revPBE gives AuCu<sub>2</sub> [P-3m1] (ε_[0001] = -2%, uniaxial) (remark: without LO-TO splitting) a maximum zone-center phonon frequency (no LO-TO splitting) of 232 cm-1.
PET-OMat-S (machine-learned potential) gives Sn3Si5 [Cmm2] (remark: without LO-TO splitting) a maximum zone-center phonon frequency (no LO-TO splitting) of 418 cm-1.
DFT-PBE predicts that InAlO<sub>3</sub> [R32] (using the InGaO<sub>3</sub> cell parameters) (remark: without LO-TO splitting) has a maximum zone-center phonon frequency (no LO-TO splitting) of 598 cm-1.
DFT-PBE predicts that a sheet of TaWS4 (remark: without LO-TO splitting) has a maximum zone-center phonon frequency (no LO-TO splitting) of 393 cm-1.
DFT-PBEsol gives CaZn2P2 [P-3m1] (+1.5% biaxial strain in the (11-20) plane, other dimensions held) (remark: without LO-TO splitting) a maximum zone-center phonon frequency (no LO-TO splitting) of 288 cm-1.
DFT-r2SCAN gives Ca<sub>2</sub>SSe [P-6m2] (remark: without LO-TO splitting) a maximum zone-center phonon frequency (no LO-TO splitting) of 230 cm-1.
DFT-r2SCAN predicts that ScInN<sub>2</sub> [R-3m] (ε_[0001] = +1.5%, uniaxial) (remark: without LO-TO splitting) has a maximum zone-center phonon frequency (no LO-TO splitting) of 593 cm-1.
DFT-PBE predicts that zinc-blende gallium mononitride [F-43m] (+2.25% [111] uniaxial strain, lateral dimensions fixed) (remark: without LO-TO splitting) has a maximum zone-center phonon frequency (no LO-TO splitting) of 502 cm-1. Measurements on unstrained GaN (F-43m) find a highest zone-centre phonon of 552 cm⁻¹.
MACE-MPA-0 (machine-learned potential) predicts that Sr2ZrRuO6 [I4/m] (remark: without LO-TO splitting) has a maximum zone-center phonon frequency (no LO-TO splitting) of 720 cm-1.
DFT-PBEsol gives InGaAl2N4 [Cm] (remark: without LO-TO splitting) a maximum zone-center phonon frequency (no LO-TO splitting) of 710 cm-1.
PBE+D3(BJ) predicts that TeSe [P3221] (-1.6% biaxial strain in the (0001) plane) (remark: without LO-TO splitting) has a maximum zone-center phonon frequency (no LO-TO splitting) of 178 cm-1.
SCAN gives MgS (magnesium monosulfide) [F-43m] (remark: without LO-TO splitting) a maximum zone-center phonon frequency (no LO-TO splitting) of 338 cm-1. In the lab, MgS (Fm-3m) shows a highest zone-centre phonon of 240 cm⁻¹ (infrared spectroscopy).